{"compound": "V₂SiO₄", "space_group": "Fddd", "method": "DFT (r2SCAN)", "calculated energy gap [eV]": 1.67}
{"compound": "ScTiSbO6", "space_group": "P321", "method": "r²SCAN+rVV10", "calculated energy gap [eV]": 3.05}
{"compound": "BeB₂C", "space_group": "C2", "method": "DFT (r2SCAN)", "calculated energy gap [eV]": 0.00}
{"compound": "GeSiH2", "space_group": "P213", "method": "HSE06 with spin-orbit coupling", "calculated energy gap [eV]": 3.68}
{"compound": "RuSi", "space_group": "P63/mmc", "method": "hybrid DFT (HSE06)", "calculated energy gap [eV]": 0.00, "experimental value": "RuSi (P213): band gap = 0.26 eV (electrical transport)"}
{"compound": "SrCuMn2O5", "space_group": "Pnma", "method": "r²SCAN+U", "calculated energy gap [eV]": 1.33}
{"compound": "HfV₂Co", "space_group": "Cm", "method": "DFT (r2SCAN)", "calculated energy gap [eV]": 0.00}
{"compound": "AgSbTe", "space_group": "P2₁/m", "method": "r²SCAN+rVV10", "calculated energy gap [eV]": 0.00}
{"compound": "ZrSn2O4", "space_group": "P4/mmm", "method": "r²SCAN+rVV10", "calculated energy gap [eV]": 2.03}
{"compound": "YSn₄Ta₃O₁₃", "space_group": "P1", "method": "DFT (r2SCAN)", "calculated energy gap [eV]": 1.75}
{"compound": "Nb₇Sb₈Te₆", "space_group": "Im3̄m", "method": "DFT (r2SCAN)", "calculated energy gap [eV]": 0.00}
{"compound": "Tl₈BaSnTe₆", "space_group": "I4/m", "method": "hybrid DFT (HSE06)", "calculated energy gap [eV]": 0.70}
{"compound": "CoGa₂O₅", "space_group": "C2/m", "method": "r²SCAN+U", "calculated energy gap [eV]": 1.46}
{"compound": "YbYI₅", "space_group": "R3m", "method": "r²SCAN+rVV10", "calculated energy gap [eV]": 0.09}
{"compound": "RbTiCdAs₂", "space_group": "Ibca", "method": "DFT (r2SCAN)", "calculated energy gap [eV]": 0.00}
{"compound": "InGaS", "space_group": "P31m", "method": "r²SCAN+rVV10", "calculated energy gap [eV]": 0.00}